DFT results

[PBEsol] CoPtCu₅ (space group Cm), (001) plane strained biaxially by -1%: maximum distance from Pt to its first-shell neighbors = 2.628 Å, strain perpendicular to the (001) plane = 0.976 %
[HSE06] Ir₂Pd₂SbAs (space group P4mm): V/N = 16.8 Å³/atom
[SevenNet-0 (machine-learned potential)] La₄In₅O₁₃ (space group Pbam): V/N = 14.6 Å³/atom
[r2SCAN] TaNbPd (space group P4/nmm): formation enthalpy = -0.27 eV per atom
[HSE06] Lu₄Ge₃ (space group I-43d), at a pressure of 1.5 GPa: computed band gap = 0.00 eV
[TM] FeSi₂ (space group C2/m): electronic density of states near the Fermi level (within about 0.2 eV) = 0.340 states/eV per atom, total-energy difference E − E_Cmce = 65.55 meV per atom
[r2SCAN] K₂TeO₄ (space group I4/mmm): formation enthalpy = -1.59 eV per atom
[LAK] B2 RuAl (space group Pm-3m): V/N = 13.6 Å³/atom [experiment: volume 13.39 Å³/atom (diffraction)]
[r2SCAN+D3(BJ)] hexachlorobenzene (C₆Cl₆): conduction-band effective mass = 0.82 m0
[HSE06] Cd₅ZnS₂Te₄ (space group Cm): cell length a = 22.89 Å, lattice constant b = 4.432 Å, lattice parameter c = 7.707 Å, crystal density = 5.420 g/cc, average nearest-neighbor distance = 2.619 Å, β angle of the conventional unit cell = 109.6 °
[PBEsol] Mn₃Co₅Ni₂ (space group P3m1): V/N = 10.2 Å³/atom
[HSE06] MnGe₄Te₅ (space group I4) (remark: not the ground state): max. atomic spin moment ms = 4.445 Bohr magnetons
[r2SCAN] MgPb₃S₂SeTe (space group I4mm), -0.8% strain applied along the [110] axis: mean lateral strain ε_lat = 0.268 %
[r2SCAN] HfTi₃CrC₅ (space group R3m), (0001) plane strained biaxially by -1.5%: electronic density of states near the Fermi level (within about 0.2 eV) = 0.269 states/eV per atom, energy relative to the unstrained structure = 8.399 meV per atom, mean in-plane stress (negative in compression) = -8.702 GPa
[PBEsol] Ta2Ti2S6TeSe (space group Cm): V/N = 20.1 Å³/atom
[PBEsol] Mo₂IrO₆ (space group P-3m1), at a pressure of 10 GPa (remark: not the ground state): net spin moment = 0.40 μB per atom
[r2SCAN+rVV10] CuFeBr₂I₂ (space group P1): V/N = 31.2 Å³/atom
[revTPSS] PtNO₂F₆ (space group Cmmm): net spin moment = 0.10 μB per atom
[DD-RSH-CAM] HfZr₃O₈ (space group I-42m), (100) plane strained biaxially by -0.75%: strong-absorption onset (α = 10 μm⁻¹) = 7.005 eV, power reflection coefficient at 589 nm = 12.37 %, optical constant n at 589 nm = 2.085, optical constant k at λ = 589 nm = 0.000, optical constant n at 193 nm = 2.527, optical constant k at λ = 193 nm = 0.000
[AM05] MgTi₃Ru₄ (space group R-3m): electronic density of states near the Fermi level (within about 0.2 eV) = 0.693 states/eV per atom
[PBEsol] Hf3Mn4Al (space group R-3m): net spin moment = 0.57 μB per atom
[HSE06] Ti₃HfCN₃ (space group P4/mmm), +4.5% strain applied along the [110] axis: V/N = 10.4 Å³/atom
[PET-OMat-S (machine-learned potential)] Pd₅CuIn₄ (space group P4/mmm): formation enthalpy = -0.44 eV per atom
[rev-vdW-DF2] GaSCl (space group Amm2), (001) plane strained biaxially by +0.75%: V/N = 26.4 Å³/atom